- the gas-phase dissociative ionization e⁻ + InF(OH)2 → InF(OH) + OH⁺ + 2 e⁻: B2GP-PLYP-D3(BJ)//ωB97X-D3(BJ) (remark: not checked against measurements) thermodynamic energy threshold E_thr at 0 K 16.38 eV
- monoclinic HfO2 [P21/c], interstitial W: DFT (r2SCAN) (remark: this charge state isn't settled) shortest W–O separation, defect charge +4 1.87 angstrom
- amorphous InGaZnO4 (a-InGaZnO4), O atom (bonded to 1 In, 1 Ga and 1 Zn at 1.83 to 2.07 Å), defect-free, quenched sample 4: HSE06 on r²SCAN geometries (remark: such values missed their lab check; a learned potential made the glass) ¹⁷O QCC (C_Q) 4.90 MHz
- ZrO2 (polar orthorhombic, No. 29) doped with Y on 12.5% of cation sites and F on 6.25% of anion sites, stress-free, one quasi-random Zr28Y4O60F4 cell, uniform polarization reversal with oxygen crossing the cation planes, through Pbcm: DFT (LDA) (remark: not checked against measurements) energy barrier for polarization reversal 130.3 meV per formula unit, E_reversed − E_initial (dopants fixed in place) 1.8 meV per formula unit, spontaneous polarisation along c, taken as half the switched charge 63.4 μC cm⁻²
- hydroxylated α-cristobalite SiO2(101) (single silanols, 4.9 OH/nm²), O atom (in C9H17N2O3Zr; bonded to H and O; accepting an H bond from O, donating an H bond to O) of the adsorbed product of the step O-Zr(C5H5)(NMe2)2* + O3 → O-Zr(C5H5)(NMe2)(NMeCH2-OOOH)* (earlier: ZrCp(NMe2)3 binds at O-H and loses NMe2 as HNMe2), coverage 0.61 per nm²: r²SCAN on r²SCAN+rVV10 geometries (remark: the product may have lower forms; less sure, as electrons probably drifted into a level that the hole pulls down) Bader charge on core-ionised O, counting the hole's positive charge -0.37 e, adsorbate Bader electron gain in the core-hole state (overstates charge transfer) 0.11
- O vacancy holding one H in amorphous Ga-Zn oxide (Ga:Zn = 5:1): DD-PBE0 (remark: a learned potential made the glass; not checked against measurements) standard deviation among sites of the energy per H to fill the vacancy from gaseous H2, empty vacancy at q = 0, filled vacancy at q = +1, Fermi level at the conduction band edge 0.47 eV, standard deviation among sites of the energy per H to fill the vacancy from gaseous H2, empty vacancy at q = +2, filled vacancy at q = +1, Fermi level at the conduction band edge 0.63 eV
- gas-phase reaction HF + cyclo[OSiH2OSiH2OSiH2] → HOSiH2OSiH2OSiH2F, second reactant: a molecular model of a siloxane ring of three Si; surface modeled: silica: r²SCAN-D4//ωB97X-D3(BJ) (remark: not checked against measurements) enthalpy of reaction at 298 K -61.7 kJ/mol
- substrate-free film comprising 5 (111) cation planes of the cubic ZrO2 crystal (P-43m), in-plane lattice relaxed, with areas as cut, bare, held to its symmetry: r²SCAN on r²SCAN+rVV10 geometries (remark: not checked against measurements) E(parent bulk) − E(monoclinic P21/c bulk) 112.2 meV per cation
- CH3CH(CH3)C(CH3)CH3 on Ru(10-15): optB88-vdW//rev-vdW-DF2 (remark: the same calculation in rev-vdW-DF2 missed its lab check) energy of formation from CH4(g) and H2(g) 2.64 eV
- Si(111):Cl with a single Cl on every topmost Si atom, In atom (in C2H6In; bonded to 2 C, and to Cl of the surface) of reacted InMe3 (split into C2H6ClIn (with Cl from the slab, with no bond to the surface) and CH3 (on Si)), coverage 0.87 per nm²: PBEsol ΔSCF on r²SCAN+rVV10 geometries (remark: its lab check passed, but had no case like this; its calibration, in a metal, may not carry over; other products may be lower) indium 3d5/2 ionisation energy referred to the adsorbate-free surface's vacuum level after calibration against a single measured line 450.12 eV
- RuAl (ruthenium monoaluminide) [No. 221], S bound to the Ru vacancy: DFT (r2SCAN) (remark: not checked against measurements) log₁₀ cv for 50% S trapping at 100 °C (cv in vacancies per host atom) -46.5, log₁₀ cv for 50% S trapping at 400 °C (cv in vacancies per host atom) -26.4, log₁₀ cv for 50% S trapping at 800 °C (cv in vacancies per host atom) -17.1
- Pd at the Σ3 (111)[1-10] symmetric tilt grain boundary of bcc Mo, one solute atom per 0.69 nm²: DFT (PBEsol) (remark: the same calculation in r2SCAN missed its lab check) ΔE_seg for the most stable segregation site, bulk Mo substitutional reference (negative = attractive) -1.20 eV
- unsupported 8-cation-layer (110) slab cleaved from ferroelectric o-Hf0.5Zr0.5O2 (Pca21), polar axis c, Hf and Zr in alternate planes, 2×1 cell, bare: r²SCAN+rVV10 (remark: not checked against measurements) mean bond length in cation plane 1 from each surface, averaged over both sides 2.068 angstrom, mean bond length in cation plane 2 from each surface, averaged over both sides 2.132 angstrom, mean bond length in cation plane 3 from each surface, averaged over both sides 2.135 angstrom, mean bond length in cation plane 4 from each surface, averaged over both sides 2.140 angstrom
- gas-phase dissociation IrCp(CO)(NMe3) → IrCp(CO) + NMe3: r²SCAN-D4//ωB97X-D3(BJ) (remark: not checked against measurements; a ground state's spin is unsure) BDE at 0 K 1.61 eV
- hydroxyl-terminated α-Al2O3(0001) at a bridging OH coverage of 15.3 nm⁻², Ti atom (bonded to 4 Br, and to 3 O of the surface) of intact adsorbed TiBr4, coverage 0.73 per nm²: HSE06 ΔSCF on r²SCAN+rVV10 geometries (remark: its lab check passed, but had no case like this; its calibration, in a metal, may not carry over; less sure, as electrons probably drifted into a level that the hole pulls down; less sure for a transition metal in a compound) titanium 2p3/2 ionisation energy referred to the adsorbate-free surface's vacuum level after calibration against a single measured line 461.90 eV
- MnP-type platinum monosilicide, r2SCAN structure, axes b < a < c: PBEsol + Boltzmann transport with a constant relaxation time (remark: the same calculation in r2SCAN missed its lab check on Hall coefficients for a constant mean free path; the lattice has imaginary phonons at 295 K in one or more functionals; the mean Hall coefficient's sign depends on the scattering that is assumed) ordinary RH (B ∥ a, B → 0, 295 K) 2.29 ×10⁻¹⁰ m³/C, ordinary Hall effect (OHE) coefficient in a weak b-axis magnetic field at 295 K (negative for electrons) -3.64 ×10⁻¹⁰ m³/C, ordinary part of the weak-field Hall coefficient at 295 K for H//c (RH < 0 if electron-like) 2.91 ×10⁻¹⁰ m³/C, ordinary RH at 295 K (low-field limit, directional average, negative if electron-like) 0.521 ×10⁻¹⁰ m³/C
- TaCl5 adsorbed on bare InP(110), coverage 0.68 per nm², intact: rev-vdW-DF2//r²SCAN+rVV10 (remark: the same calculation in r2SCAN+rVV10 missed its lab check) binding energy to the surface (negative if bound) -1.56 eV
- CaRh3B2 [No. 191]: DFT (r2SCAN) a-axis lattice constant 5.561 angstrom, c-axis lattice parameter 2.914 angstrom [lab value: a = 5.551, c = 2.919 Å (diffraction)]
- H-terminated Si(001)-(2×1) with a subsurface Ga neighbour (one atom, just below the reaction site), reaction H* + H* → H2(g) (recombinative desorption) at the two atoms of one dimer (Si-H and Si-H), 2.36 nm² cell: HSE06-D3(BJ)//r²SCAN+rVV10 (remark: not checked against measurements; its electronic state is in doubt) net reaction energy to the desorbed, separated products 1.26 eV, ΔE_rxn (adsorbed products, before desorption) 1.19 eV
- single Pb atom on unsupported 1H-phase MoS2 monolayer with one Mo atom removed: RPBE on r²SCAN+rVV10 geometries (remark: not checked against measurements; assumes that the spin changes freely; leaving the opening costs more) penetration barrier through the sheet from the landing site 1.43 eV
- c-boron nitride, indium substituting for boron: DFT (r2SCAN) (remark: this charge state isn't settled) shortest In–N separation, defect charge 0 1.90 angstrom, off-center distance of the In dopant, charge state 0 0.01 angstrom
- amorphous In-Ga-Zn-O (In:Ga:Zn = 10:1:1), In atom (bonded to 5 O; 3.52 Å from the defect) (the higher in coupling of 2 such) at an O vacancy holding two H (charge 0; as two H on metals; the missing O was bonded to 2 In, 1 Ga and 1 Zn; nearest metals Ga at 2.2 Å, Zn at 2.2 Å, In at 2.2 Å, In at 2.3 Å and In at 3.6 Å): HSE06 on r²SCAN geometries (remark: such values missed their lab check, which had only other elements; a learned potential made the glass; the sign means little, as η is near 1) ¹¹⁵In nuclear quadrupole coupling constant (C_Q) 159 MHz
- 4H-SiC (P63mc) with Sb on 1.56% of the C sites (7.6×10²⁰ cm⁻³), periodic array of neutral dopants, site beside 4 Si (hexagonal), at the undoped r2SCAN lattice, site symmetry 3m: DFT (r2SCAN) (remark: not checked against measurements; another form is close in energy, and other methods may prefer it) eigenstrain along the c axis 0.596 %, basal-plane strain upon cell relaxation 0.575 %, (Δa/a)/N_dopant 7.70 Å³, calculated band gap change due to dopant-induced lattice strain alone 0.000 eV
- the gas-phase dissociative electron attachment e⁻ + InFBr2 → InFBr⁻ + Br: r²SCAN-D4//ωB97X-D3(BJ) (remark: not checked against measurements) thermodynamic energy threshold E_thr at 0 K -0.02 eV